Simulation summary

GFN1-xTB (tight binding) predicts that ordered Ga0.5Al0.5As (No. 156) (ε_biax = +1.5% in the (0001) plane) has a strain energy per atom of 4.138 meV per atom and a direction-averaged in-plane stress σip (positive for tension) of 1.874 GPa.

GW (G0W0@PBE) predicts that ordered Ge0.75Si0.25O2 (No. 10) (ε_biax = +1% in the (100) plane) has a computed E_gap of 4.40 eV.

r2SCAN+rVV10 predicts that Mg2HfTiO6 (Fm-3m) has a computed E_gap of 1.84 eV.

LAK gives an isolated sheet of ordered SnS0.5Se0.5 an EA of 3.04 eV.

PET-OMat-S (machine-learned potential) predicts that CeLaSb2Te2 (No. 99) (uniaxial strain ε = -0.5% along [100]) has a V/N of 30.5 Å³ per atom.

WC gives TaNb2N3 (C2/m) a N(E) within ~0.4 eV of EF of 0.384 states/eV per atom.

DFT (PBE) gives alpha-N2SZr2 (ε_biax = +2.4% in the (11-20) plane) a minimum optical phonon frequency ω_min at the Γ point (imaginary modes negative) of 138.5 cm^-1.

SevenNet-0 (machine-learned potential) predicts that Pb2NbSnO6 (P4/mmm) (remark: without LO-TO splitting) has a top zone-centre optical mode of 624 cm^-1.

MACE-MPA-0 (machine-learned potential) predicts that Zn3SeTe2 (I-4m2) (I-4m2 order) has a V/N of 27.8 Å³ per atom.

DFT (PBE) gives Ge3Ti5 (No. 193) a V/N of 16.2 Å³ per atom. When it is measured, the volume is 16.06 Å³/atom (diffraction).

DFT (PBEsol) predicts that Al2N5Sc2Y (No. 160) (ε_biax = -2% in the (0001) plane) has a perpendicular strain ε⊥ along the (0001) normal of 0.807 %.

DFT (PBEsol) predicts that Co3Mn (No. 123) (+2% (001) biaxial strain, out-of-plane dimension fixed) has a computed E_gap of 0.00 eV.

PET-OMat-S (machine-learned potential) gives MnZn4 (No. 229) (ε = +2% along [001], all other strain components zero) (remark: not the ground state) a strain energy per atom of 1.509 meV per atom and a uniaxial stress (+ tensile, − compressive) of 1.240 GPa.

DFT (PBEsol) predicts that In3PSb2 (No. 44) (ε = +1.5% along [100], all other strain components zero) has a strain energy per atom of 1.808 meV per atom and a uniaxial stress (+ tensile, − compressive) of 1.232 GPa.

LAK gives Se4V3 (No. 12) (AFM, alternating (010) planes) a magnetic moment per atom of 0.00 Bohr magnetons per atom.

DFT-LDA gives ordered Hf0.25Ti0.75Si (No. 31) (ε_biax = -1.5% in the (001) plane) (remark: doubtful: the average over energy may be far from the value at the Fermi level itself, and can even change the other way) a N(E) within ~0.4 eV of EF of 0.352 states/eV per atom.